Simulation summary

Task: estimate the GGA-PBEsol result for zircon-type TmCrO₄ (remark: doubtful: a reported test of magnetic order or of stability may not show what is said of it).
Answer: total magnetic moment per atom 0.17 μ_B/atom

Task: estimate the HSE result for the Ni_Sb defect in rhombohedral Sb (substituted fraction x = 1/32).
Answer: substitution energy 1.21 eV

Q: What does WC give for Ni1 Si1 in Pmmn, #59?
A: The computed band gap is 0.00 eV.
Experimentally, Ni1 Si1 (Pnma) has a band gap of 0 eV (a metal, no gap).

Task: estimate the r²SCAN result for ThOHCl in R-3m (remark: doubtful).
Answer: electron effective mass m* 3.87 m₀

Q: What does HSE06+D3 give for SiBiTe3 in R-3?
A: The computed lowest direct band-gap energy E_dir is 1.343 eV.
In experiments on it, the band gap is 0.25 eV (infrared absorption edge).

Q: What does GGA-PBEsol give for As3 Mo2 in C2/m, #12?
A: The average volume per atom is 16.9 Å³/atom.

Task: estimate the r²SCAN result for marcasite FeS2 in Pnnm.
Answer: average volume per atom 13.5 Å³/atom
Measurements on FeS2 (Pnnm) find a volume of 13.61 Å³/atom (diffraction).

Q: What does GGA-PBEsol give for a neutral Ca-on-Sr antisite in SrCaAuSi3 in Fmmm (24-atom cell)?
A: The density of electronic states g(E) within roughly 0.4 eV on either side of the Fermi level is 0.239 states/eV per atom.